First-principles data

At the LDA level, AlB2-type VB2 (P6/mmm) (at 10 GPa) shows a ρ$_{0λ}$ within the basal plane of 7.327 10⁻¹⁶ Ω m² and a ρλ along the c-axis of 6.144 10⁻¹⁶ Ω m².

According to PET-OMat-S (machine-learned potential), Al$_3$As$_2$P (I-4m2, No. 119) has a lowest optical-branch frequency at the BZ center (negative for an imaginary mode) of 89.85 cm-1, an isotropic average of the lattice thermal conductivity tensor at room temperature of 45.30 W/mK, a lattice thermal conductivity κ$_⊥$ (normal to c) at room temperature of 49.90 W/mK and a lattice thermal conductivity (κ$_{xx}$ + κ$_{yy}$ + κ$_{zz}$)/3 at room temperature with one isotope per element of 45.30 W/mK.

According to rSCAN, N$_2$TiW (P-6m2, No. 187) has a computed E$_g$ of 0.0 eV.

At the PBE level, Al$_2$AsP (R-3m, No. 166) shows an average volume per atom of 18 Å³ per atom.

Experiment gives unstrained InP (F-43m) a hole mass of 0.6 m_e (300 K). At the mBJ level, zinc-blende InP (F-43m) (+2.4% uniaxial strain along [111]) shows a hole conductivity effective mass (directional harmonic mean) of 0.242 m₀.

In experiments on unstrained Nb (Im-3m), the volume is 17.98 Å³/atom (diffraction). At the EAM (force field) level, body-centered cubic niobium metal (-1.5% (001) biaxial strain) shows an average volume per atom of 18 Å³ per atom.

According to PBE, L12 HfRh$_3$ ((001) in-plane biaxial strain of -3.6%, no out-of-plane cell relaxation) has a DOS within ~0.2 eV of E$_F$ of 0.781 states/eV per atom and an average Fermi velocity of 4.783 10⁵ m/s.

In experiments on unstrained CaS (Fm-3m), the bulk modulus is 56.7 GPa (298 K, isothermal). At the PBEsol level, NaCl-type calcium sulphide (+0.8% (001) biaxial strain) shows a bulk modulus K of 58 GPa.

At the optB88-vdW level, antifluorite disodium oxide (-2% uniaxial deformation along [001]) shows a strain energy per atom of 1.921 meV per atom and a σ (uniaxial, tension positive) of -2.067 GPa.

Experiment gives Sb (R-3m) a volume of 30.21 Å³/atom (299 K, diffraction). According to PBE+D4, rhombohedral Sb (R-3m) has an average volume per atom of 30 Å³ per atom.

According to PBEsol, AlBN$_2$ (R3m, No. 160) (-0.8% (0001) biaxial strain) has a computed direct band gap of 3.783 eV.

According to PBEsol, Ti2CSn MAX phase (P63/mmc) has an average volume per atom of 15 Å³ per atom.

Experiment gives NaCl (Fm-3m) a band gap of 9.0 eV. At the HSE06@PBE level, halite (table salt) shows a computed direct band gap of 6.498 eV.

Measurements on PbSe (Fm-3m) find a zone-centre TO phonon of 44 cm⁻¹ (NaCl type, 77 K). According to PBEsol, rock-salt lead(II) selenide (Fm-3m, No. 225) (remark: without LO-TO splitting) has a highest Γ-point phonon frequency of 49 cm-1.

At the LDA level, AlN$_2$Sc (R-3m, No. 166) (+0.8% (0001) biaxial strain) shows a computed direct band gap of 2.460 eV.

At the PBEsol level, C$_2$HfZr (P4/mmm, No. 123) (same cell size and shape as HfTaC$_2$) shows a room-temperature resistivity of 11 μΩ·cm.

At the GFN1-xTB (tight binding) level, β-tin (-2.4% (001) biaxial strain) shows a lowest optical-branch frequency at the BZ center (negative for an imaginary mode) of -52.01 cm-1.

At the vdW-DF level, Ag$_3$CuI$_4$ (P-43m, No. 215) shows an average volume per atom of 38 Å³ per atom.

According to PET-OMat-S (machine-learned potential), Al$_3$N$_2$P (I-4m2, No. 119) has a lowest optical-branch frequency at the BZ center (negative for an imaginary mode) of 197.2 cm-1.

According to PBEsol, Al4As3P (P-43m) has an electron effective mass m* of 0.30 m₀.

Measurements on Si (Fd-3m) find an electron mobility of 1500 cm²/(V s) (high purity) and a hole mobility of 470 cm²/(V s) (300 K). At the PBEsol on HSE06 bands + spin-orbit coupling level, diamond cubic Si (Fd-3m) shows a spherically averaged electron mobility μ$_n$ (300 K) of 1478 cm2/V·s and an orientation-averaged mobility of holes at room temperature of 554.6 cm2/V·s.

According to PBEsol, N$_2$TaV (Imm2, No. 44) has an isotropic shear modulus μ (Hill approximation) of 253.7 GPa, a VRH-averaged elastic modulus E of 614.9 GPa, a Voigt-Reuss-Hill Poisson ratio ν$_{VRH}$ of 0.212, a v$_L$ (polycrystal) of 7.848 km/s, an isotropic aggregate V$_S$ of 4.746 km/s and an elastic Debye temperature θ$_D$ of 735.5 K.

At the PBEsol level, α-zirconium (-1% (0001) biaxial strain) shows a ρ$_{0λ}$ within the basal plane of 14.35 10⁻¹⁶ Ω m², a ρλ along the c-axis of 8.864 10⁻¹⁶ Ω m², a strain energy per atom of 2.051 meV per atom and an average in-plane stress (tensile positive) of -1.538 GPa.

At the rSCAN level, Pb (Fm-3m) (remark: doubtful) shows a DOS within ~0.4 eV of E$_F$ of 0.468 states/eV per atom.

Experiment gives C (Fd-3m) an electron mass of 0.386 m_e (diamond, single crystal, conductivity, time-resolved cyclotron resonance). At the PBEsol level, diamond (carbon) shows an electron effective mass m* of 0.40 m₀.

At the PET-OMAD-S (machine-learned potential) level, GaGeHSr (P3m1, No. 156) shows an average volume per atom of 19 Å³ per atom.

According to PBE, ditantalum silicide (I4/mcm, No. 140) has an average volume per atom of 16 Å³ per atom.

At the PBEsol level, AlHfN$_4$Zr$_2$ (I-4m2, No. 119) shows a bulk modulus K of 263 GPa.

According to LDA, potassium tetrabromopalladate (P4/mmm, No. 123) (remark: doubtful) has a hole conductivity effective mass (directional harmonic mean) of 2.571 m₀.

When unstrained Al (Fm-3m) is measured, the resistivity is 2.8 μΩ cm (bulk). At the PBEsol level, face-centered cubic aluminum ((110) in-plane biaxial strain of +1%, no out-of-plane cell relaxation) shows a room-temperature resistivity of 2 μΩ·cm.

At the LDA level, tantalum diarsenide (C2/m, No. 12) shows a computed E$_g$ of 0.0 eV.

At the PBEsol level, VSb2 (I4/mcm) (on the lattice of TiSb2) shows an average nearest-neighbor distance ⟨d$_{NN}$⟩ of 2.873 Å and an average of the 10 shortest interatomic distances from the V site of 2.876 Å.